Calculated properties

Q: What does HSE06+D3 give for C10H8N6 (P21/c)?
A: The volume per atom is 10.0 A^3/atom.
Experiment gives C10H8N6 (P21/c) a volume of 10.30 Å³/atom (288 K, diffraction).

Task: estimate the MACE-MPA-0 (machine-learned potential) result for anatase-type ZrO2 (I41/amd, No. 141).
Answer: volume per atom 15.0 A^3/atom
Experimentally, ZrO2 (P21/c) has a volume of 11.73 Å³/atom (298 K, diffraction).

Q: What does DFT-r2SCAN give for ordered Al0.25Ga0.75N (Amm2, No. 38)?
A: The volume per atom is 11.7 A^3/atom.

Task: estimate the PET-OMat-S (machine-learned potential) result for HfMnCu2S4 (I-42m, No. 121) (biaxial ε∥ = +2%, (010) plane).
Answer: volume per atom 20.7 A^3/atom

Q: What does vdW-DF give for ordered GaAs0.4Sb0.6 (R3m, No. 160) (biaxial ε∥ = +0.75%, (0001) plane)?
A: The volume per atom is 30.0 A^3/atom.

Task: estimate the DFT-r2SCAN result for Al3InBAs5 (R3m, No. 160).
Answer: volume per atom 22.2 A^3/atom

Task: estimate the DFT-PBEsol result for SrAuAs (P-6m2) (at 1 GPa).
Answer: volume per atom 23.8 A^3/atom

Q: What does DFT-PBEsol give for Pd7CoB4 (Amm2, No. 38)?
A: The volume per atom is 11.2 A^3/atom.